Calculated properties

Calculations on Ti2Zr2MoC5 [R3m] with MACE-MPA-0 (machine-learned potential) yield a volume per atom of 11.4 Å³/atom.
Calculations on Sm-type Li (-1% strain applied along the [0001] axis) with MEAM (force field) yield a volume per atom of 21.1 Å³/atom. As measured, unstrained Li (R-3m) has a volume of 21.06 Å³/atom (20 K, diffraction).
Calculations on AuAgIn [P63/mmc] with SevenNet-l3i5 (machine-learned potential) yield a volume per atom of 19.6 Å³/atom.
With DFT-r2SCAN, we obtain for alpha-Ta a volume per atom of 18.1 Å³/atom. Experimentally, it has a volume of 18.01 Å³/atom (diffraction).
Calculations on hexagonal YGdN2 [P-6m2] (at p = 10 GPa) with AM05+U yield a volume per atom of 16.2 Å³/atom.
With SevenNet-0 (machine-learned potential), we obtain for MgCdZn2O4 [P3m1] (P3m1 order with 20% unlike pairs) a volume per atom of 13.4 Å³/atom.
Calculations on rhombohedral GeSi7C8 [R3m] with r2SCAN+rVV10 yield a volume per atom of 10.5 Å³/atom.
With MACE-MPA-0 (machine-learned potential), we obtain for tetragonal PdLi2H4 [I4/mmm] ((001) biaxial strain, ε = +1.5%) a volume per atom of 10.1 Å³/atom.
Calculations on sylvanite AgAuTe4 ((100) biaxial strain, ε = -4.5%) with PBE+D3(BJ) yield a volume per atom of 25.5 Å³/atom. Measurements on unstrained AgAuTe4 (P2/c) find a volume of 27.81 Å³/atom (diffraction).
Calculations on monoclinic ScY3O6 [Cm] with MACE-MPA-0 (machine-learned potential) yield a volume per atom of 13.4 Å³/atom.
With PBE+D3(BJ), we obtain for trigonal Ga2Hg2Se3Te [P3m1] a volume per atom of 25.9 Å³/atom.
Calculations on hexagonal CuAlCo2 [P-6m2] with MACE-MPA-0 (machine-learned potential) yield a volume per atom of 11.7 Å³/atom.